Computed values

Calculations on Mo3Mn [Cmmm] with HSE06 hybrid DFT (remark: doubtful) yield a cell volume per atom of 15.4 Å³/atom.
Calculations on Ga7PSb6 [I-4m2] with rev-vdW-DF2 (remark: doubtful: it includes the strain energy of another functional's geometry) yield a formation energy of -0.13 eV/atom.
With r2SCAN meta-GGA, we obtain for K2CuAs [Cmcm] a cell volume per atom of 27.7 Å³/atom.
With DFT-LDA, we obtain for WC-type VN [P-6m2] a cell volume per atom of 8.2 Å³/atom. Measurements on VN (Fm-3m) find a volume of 8.82 Å³/atom (293 K, diffraction).
Calculations on hexagonal In2PTi6 [P-62m, no. 189] with MS-PBEl yield a DOS within ~0.2 eV of E_F of 0.763 states/eV per atom.
With r2SCAN meta-GGA, we obtain for cubic HfPbPt [F-43m, no. 216] (at the lattice parameters of HfNiPb) a calculated E_gap of 1.01 eV.
Calculations on trigonal CdMgO3Zn [P-3m1, no. 164] (-1% uniaxial strain parallel to [0001]) with r2SCAN meta-GGA yield a cell volume per atom of 10.6 Å³/atom.
With MACE-MPA-0 (machine-learned potential), we obtain for Cu2GeS2Se [Imm2] (+1% biaxial strain in the (001) plane, other dimensions held) a lowest optical phonon frequency at Γ (imaginary shown as negative) of 67.09 cm^-1.
With DFT (PBEsol), we obtain for Rb2AuCl [Cmcm] a formation energy of -1.07 eV/atom.
With DFT (PBEsol), we obtain for rhombohedral K2LiP [R3m, no. 160] (remark: doubtful) a cell volume per atom of 30.2 Å³/atom.
With MS-PBEl, we obtain for tetragonal GeTiZr [I4/mmm, no. 139] a formation energy of -0.79 eV/atom.
Calculations on tetragonal AlPdTa [I4mm, no. 107] with HSE06 hybrid DFT yield a calculated E_gap of 0.00 eV.
With r2SCAN meta-GGA, we obtain for orthorhombic CHfMoN2Zr [Cmcm, no. 63] a cell volume per atom of 11.5 Å³/atom.
With r2SCAN meta-GGA, we obtain for monoclinic AlGaSc6Si4 [C2/m, no. 12] (under biaxial strain of +0.8% in the (001) plane) a cell volume per atom of 18.9 Å³/atom.
Calculations on cubic GeNiPt [F-43m, no. 216] with vdW-DF-cx (remark: doubtful: it includes the strain energy of another functional's geometry) yield a formation energy of -0.16 eV/atom.
Calculations on Fe2CoNiPd4P4 [I-42m] with HSE06 hybrid DFT yield a cell volume per atom of 12.3 Å³/atom.